Computed values

r²SCAN+D3(BJ) gives AlB3P4 (space group Pmm2) a ρ$_{calc}$ of 2.121 g/cm3, a mean NN distance of 1.909 Å, an a-axis lattice constant of 3.340 Å, a b of 7.207 Å, a c lattice constant of 5.961 Å and a mean distance between the P site and its first-shell neighbors of 1.911 Å.

GGA-PBE predicts that Hg6S5Se (space group C2/m) has a ρ$_{calc}$ of 8.992 g/cm3, a mean NN distance of 2.728 Å, an a-axis lattice constant of 12.51 Å, a b of 5.680 Å, a c lattice constant of 7.909 Å and an interaxial angle β in the conventional cell of 108.5 deg.

GGA-PBE gives FeCo$_2$Pt$_2$ (space group I4/mmm) a ρ$_{calc}$ of 14.28 g/cm3, a mean NN distance of 2.512 Å, an a-axis lattice constant of 2.806 Å, a c lattice constant of 16.66 Å and an average distance from the Pt site to its 12 nearest neighbors of 2.766 Å.

GGA-PBE gives Ag$_2$PtF$_6$ (space group P$\bar{3}$m1) a ρ$_{calc}$ of 6.901 g/cm3, a mean NN distance of 2.131 Å, an a-axis lattice constant of 5.757 Å, a c lattice constant of 4.399 Å and an average distance from the Ag site to its 12 nearest neighbors of 2.815 Å.

GGA-PBEsol predicts that Li$_{12}$Bi$_4$SO$_{11}$ (space group Amm2) has a ρ$_{calc}$ of 5.368 g/cm3, a mean NN distance of 1.941 Å, an a-axis lattice constant of 3.279 Å, a b of 14.49 Å, a c lattice constant of 14.68 Å and an average distance from the Bi site to its 4 nearest neighbors of 2.298 Å.

Experiment gives WO3 (P21/c) a density of 7.16 g/cm³ (specific gravity). r²SCAN+D3(BJ) gives WO$_3$ (space group Cmcm) a ρ$_{calc}$ of 6.037 g/cm3, an a-axis lattice constant of 3.765 Å, a b of 9.571 Å, a c lattice constant of 7.078 Å and an average distance from the W site to its 4 nearest neighbors of 1.846 Å.

GGA-PBEsol predicts that ordered ZnS$_{0.8}$Se$_{0.2}$ (space group R3m) has a ρ$_{calc}$ of 4.463 g/cm3, a mean NN distance of 2.330 Å, an a-axis lattice constant of 3.830 Å, a c lattice constant of 46.94 Å and an average distance from the Zn site to its 4 nearest neighbors of 2.346 Å.

Experimentally, AgNO3 (Pbca) has a density of 4.352 g/cm³ (292 K). GGA-PBE predicts that AgNO$_3$ (space group R3m) has a ρ$_{calc}$ of 4.223 g/cm3, a mean NN distance of 1.556 Å, an a-axis lattice constant of 5.173 Å, a c lattice constant of 8.647 Å and an average distance from the Ag site to its 9 nearest neighbors of 2.716 Å.

GGA-PBEsol gives ordered GeS$_{0.5}$Se$_{0.5}$ (space group Pmm2) a ρ$_{calc}$ of 5.140 g/cm3, a mean NN distance of 2.585 Å, an a-axis lattice constant of 3.829 Å, a b of 5.475 Å, a c lattice constant of 3.949 Å and an average distance from the Ge site to its 6 nearest neighbors of 2.753 Å.

When Bi (Cmce) is measured, a = 4.53, c = 4.87 Å (film, 1 layer, 295 K, STM, on the paper's own axes). When Bi (R-3m) is measured, the density is 9.747 g/cm³ (at STP). GGA-PBE gives Bi-IV (space group Cmce) a ρ$_{calc}$ of 10.68 g/cm3, a mean NN distance of 3.333 Å, an a-axis lattice constant of 11.40 Å, a b of 6.844 Å, a c lattice constant of 6.668 Å and a shortest Bi–X distance (X any atom) of 3.307 Å.

GGA-PBEsol predicts that AgGaOS (space group P3m1) has a ρ$_{calc}$ of 5.760 g/cm3, a mean NN distance of 2.147 Å, an a-axis lattice constant of 3.351 Å, a c lattice constant of 6.687 Å and an average distance from the Ga site to its 4 nearest neighbors of 2.072 Å.

r2SCAN meta-GGA gives LaVO3 (space group R-3c) a ρ$_{calc}$ of 6.581 g/cm3, a mean NN distance of 2.077 Å, an a-axis lattice constant of 5.569 Å, a c lattice constant of 13.41 Å and an average distance from the V site to its 6 nearest neighbors of 1.993 Å.